Calculated properties

Pb4CdS3Se2 (space group I4/mmm) was studied in DFT (PBEsol), where its V/N equals 25.9 Å³/atom.
Hg3Zn2S5 (space group R3m) was studied in rMS-RPBEl (remark: doubtful: the gap is so narrow that the bands may be inverted), where its electron effective mass equals 0.05 m0.
Al3Se2 (space group R-3m) was studied in DFT (r2SCAN), where its E_f equals -0.28 eV atom⁻¹.
CuNiPdY3Si3 (space group P-6) was studied in r2SCAN+rVV10, where its computed energy gap equals 0.00 eV.
Within DFT (PBEsol), SnInIrCa (space group Cmc2_1) (at 2 GPa) is found to have a DOS within ~0.2 eV of EF of 0.446 states/eV per atom, a polycrystalline shear modulus in the Voigt-Reuss-Hill approximation of 42.47 GPa, a polycrystalline Young's modulus (Hill) of 110.7 GPa, a Poisson's ratio (Voigt–Reuss–Hill average) of 0.304, an aggregate compressional wave velocity VP of 4.075 km s⁻¹ and a transverse elastic wave velocity in the polycrystal of 2.164 km s⁻¹.
COS (space group R3m) (at 4.5 GPa) was studied in optB88-vdW, where its directional harmonic mean hole mass ⟨1/mh*⟩⁻¹ equals 2.485 m0.
Al2TlMg2 (space group P2/m) was studied in DFT (LDA) (remark: doubtful), where its DOS within ~0.2 eV of EF equals 0.346 states/eV per atom.
niccolite (NiAs) (+3% biaxial strain in the (10-10) plane) was studied in DFT (r2SCAN), where its V/N equals 14.5 Å³/atom. Experiment gives unstrained NiAs (P63/mmc) a volume of 14.07 Å³/atom (diffraction).
RuIr3Se8 (space group R-3) was studied in DFT (PBEsol), where its V/N equals 17.9 Å³/atom.
Within DFT (PBEsol), RuAg2O2F4 (space group C2/m) is found to have an E_f of -1.09 eV atom⁻¹.
AgInTe2 (space group I-42d) (at 3 GPa) was studied in DFT (r2SCAN), where its computed energy gap equals 0.68 eV. In the lab, AgInTe2 (I-42d) at ambient pressure shows a band gap of 1.03 eV.
NbS2 (space group R-3m) (-1% uniaxial strain along [11-20]) was studied in rev-vdW-DF2, where its V/N equals 19.7 Å³/atom.
LiNa3O4 (space group Amm2) was studied in DFT (PBEsol), where its computed energy gap equals 2.40 eV.
Within DFT (PBEsol), SnSeTe (space group C2/m) (-0.5% biaxial strain in the (100) plane) (remark: doubtful: the average over energy may be far from the value at the Fermi level itself, and can even change the other way) is found to have a DOS within ~0.2 eV of EF of 0.438 states/eV per atom.
Within vdW-DF-cx, AlB2-type CrB2 (+3% biaxial strain in the (0001) plane) is found to have a magnetization M of 0.10 μ_B/atom.
TiSn2S6 (space group P-31m) was studied in r2SCAN+rVV10, where its E_f equals -0.84 eV atom⁻¹.
Within SCAN+rVV10, GaBiSe4 (space group Cmmm) (remark: doubtful: it relaxed to a cell whose proportions differ from the given one's by over 8%) is found to have a DOS within ~0.2 eV of EF of 0.696 states/eV per atom.
Within WC, VLiSe2 (space group P-3m1) (at 4 GPa) is found to have a magnetization M of 0.49 μ_B/atom.
Nb5WC3N3 (space group P3m1) was studied in PET-OMAD-S (machine-learned potential), where its lowest zone-center optical phonon frequency (negative if imaginary) equals 73.68 cm^-1.
Al5Ni3 (space group C2/m) (+3% biaxial strain in the (001) plane) was studied in DFT (r2SCAN) (remark: doubtful), where its distance from nickel to the closest atom in its first coordination shell equals 2.475 angstrom.
Mg2SbN3 (space group C2/c) was studied in SOGGA, where its V/N equals 12.7 Å³/atom.
LiS (space group P6_3/mmc) (+4.5% biaxial strain in the (0001) plane) was studied in PET-OMat-S (machine-learned potential), where its V/N equals 17.8 Å³/atom.
ZnCsP (space group P-6m2) was studied in r2SCAN+D3(BJ)+SOC, where its E_f equals -0.54 eV atom⁻¹.
Ru3Pd3Al5Ge (space group Cmm2) was studied in DFT (r2SCAN), where its computed energy gap equals 0.00 eV.